First-principles data

crystal & symmetry & case & theory & remark & resistivity at 300 K [μΩ cm] & experiment \\
\hline
TaNbMo & I4mm & fixed TaWMo cell & DFT (r2SCAN) & - & 9 & - \\
Ir & - & shear strain of +3.6% between the [001] and [110] directions & DFT (r2SCAN) & - & 5 & unstrained Ir (Fm-3m): resistivity 5.26 μΩ cm (298 K) \\
Zr & Fm-3m & - & DFT (r2SCAN) & - & 35 & Zr (α, hcp, P63/mmc): resistivity 41 μΩ cm (298 K) \\
VZrC$_{2}$ & P-6m2 & fixed VTaC$_{2}$ cell & DFT-PBEsol & - & 15 & - \\
WMoN2 & P-6m2 & on the lattice of TiMoN2 & DFT-PBEsol & - & 18 & - \\
rock-salt LaS & - & -1.6% equibiaxial strain in (001) & DFT-PBEsol & - & 13 & unstrained LaS (Fm-3m): resistivity 25 μΩ cm (295 K) \\
niccolite (NiAs) & - & +2% biaxial (0001) strain at constant perpendicular cell length & DFT (r2SCAN) & - & 17 & unstrained NiAs (niccolite, P63/mmc): resistivity 200 μΩ cm (natural mineral sample) \\
1T-PdTe$_{2}$ & - & - & DFT-PBEsol & - & 18 & resistivity 60 μΩ cm (CdI2 type, ceramic, 300 K, electrical resistivity) \\
hexagonal NiSe & - & - & DFT (r2SCAN) & - & 32 & - \\
AlB2-type TaB$_{2}$ & P6/mmm & pressure: 2 GPa & DFT-PBEsol & - & 9 & TaB2 (P6/mmm) at ambient pressure: resistivity 14 μΩ cm (298 K, probably sintered sample) \\
Mo$_{2}$AsN & P-6m2 & - & DFT-PBEsol & - & 28 & - \\
TiRhAl$_{2}$ & P4/mmm & - & DFT (r2SCAN) & - & 23 & - \\
beta-LiAl & Fd-3m & at 15 GPa & DFT-PBEsol & - & 29 & LiAl (NaTl type, Fd-3m) at ambient pressure: resistivity 10 μΩ cm (approximate value) \\
HfMoC & P3m1 & - & DFT (r2SCAN) & doubtful & 134 & - \\
TaAs & P-6m2 & - & DFT (r2SCAN) & doubtful & 24 & TaAs (I41md): resistivity 35 μΩ cm (single crystal, 300 K) \\
TaWN$_{2}$ & Imm2 & - & DFT (r2SCAN) & - & 26 & - \\
TiTaNb$_{2}$C$_{4}$ & P4/mmm & - & DFT-PBEsol & - & 16 & - \\
Nb$_{3}$Sb & Pm-3n & - & DFT-PBEsol & - & 63 & resistivity 72 μΩ cm (single crystal, 300 K, four-probe ac) \\
AuCu3-type ScPd$_{3}$ & - & - & DFT-PBEsol & - & 11 & - \\
MgCu2-type SrAl2 & Fd-3m & - & DFT (r2SCAN) & - & 17 & - \\
TaMo$_{2}$ & I4/mmm & - & DFT (r2SCAN) & - & 4 & - \\
AlB2-type YB$_{2}$ & - & -3.6% equibiaxial strain in (0001) & DFT-PBEsol & - & 12 & unstrained YB2 (P6/mmm): resistivity 39 μΩ cm (300 K) \\
rock-salt TiC & Fm-3m & +2.4% biaxial strain in the (001) plane & DFT-PBEsol & - & 15 & unstrained TiC (cubic, Fm-3m): resistivity 52.5 μΩ cm \\
rock-salt ZrC & Fm-3m & +2.25% biaxial strain in the (001) plane & DFT (r2SCAN) & - & 22 & unstrained ZrC (cubic, Fm-3m): resistivity 70 μΩ cm \\
MoP & P-6m2 & - & DFT (r2SCAN) & - & 11 & - \\
Hf2TiCN2 & P-3m1 & - & DFT-PBEsol & - & 23 & - \\
AuCu & P4/mmm & fixed NiCu cell & DFT (r2SCAN) & - & 1 & unstrained AuCu (Fm-3m): resistivity 14 μΩ cm (atomically disordered) \\
HfTaNb$_{2}$N$_{4}$ & P-6m2 & - & DFT-PBEsol & - & 24 & - \\
TiN & - & - & DFT (r2SCAN) & - & 17 & resistivity 25 μΩ cm (bulk) \\
Ta2RuAg & I4/mmm & - & DFT-PBEsol & - & 27 & - \\
D019 Ni$_{3}$Sn & - & - & DFT-PBEsol & - & 11 & resistivity 6.5 μΩ cm (single crystal, 300 K, resistivity with current along c) \\
rock-salt ScP & Fm-3m & - & DFT (r2SCAN) & - & 15 & - \\